Simulation summary

[r2SCAN+rVV10] SeF (P1): B/G = 1.61, longitudinal sound velocity = 2.45 km/s, transverse speed of sound = 1.43 km/s, Debye velocity = 1.59 km/s, Debye characteristic temperature = 175 K, minimal lattice thermal conductivity (k_min) = 0.41 W m-1 K-1
[r2SCAN+rVV10] BiSeCl (Pnma): EFG tensor eigenvalue Vzz for Bi = -36.8 ×10²¹ V/m², ηQ(Bi) = 0.35, absolute value of the nuclear quadrupole coupling constant of bismuth = 375 MHz, highest ν_NQR(Bi) = 61.9 MHz, EFG tensor eigenvalue Vzz for Se = -7.25 ×10²¹ V/m², ηQ(Se) = 0.83
[DFT-r2SCAN] Cs2PtF6 (P-3m1): cell volume per atom = 18.7 Å^3/atom
[r2SCAN+rVV10] C₂H₈Cl₂CoN₄S₂ (#9): magnetisation μ0M = 0.15 T
[DFT-r2SCAN] BaAgInSn₂ (#119): 5d-projected local density of states at the Fermi level per eV per barium atom = 0.15, 4d-projected local density of states at the Fermi level per eV per silver atom = 0.033, 5s-projected local density of states at the Fermi level per eV per indium atom = 0.093, 5p-projected local density of states at the Fermi level per eV per indium atom = 0.099, 5s-projected local density of states at the Fermi level per eV per tin atom = 0.030, 5p-projected local density of states at the Fermi level per eV per tin atom = 0.22
[DFT-r2SCAN] Y₂Ru₅Al₉ (#139): average imaginary part of the interband relative permittivity (800–2500 nm) = 20
[r2SCAN+rVV10 shifted to the HSE06 gap] C₁₈H₁₆BrNO₂ (#2): photon energy at which the direct absorption coefficient reaches 1 μm⁻¹ = 3.74 eV, calculated energy difference ΔE (absorption onset minus band gap) = 0.01 eV, photon energy at which the direct absorption coefficient reaches 10 μm⁻¹ = 4.13 eV, α_dir(589 nm) = 0.00 per μm, ideal PCE at 0.5 μm absorber thickness (direct transitions only) = 0.4 %
[r2SCAN+rVV10] C10H11ClO2 (P-1): cell volume per atom = 9.2 Å^3/atom [experiment: volume = 10.12 Å³/atom (296 K, diffraction)]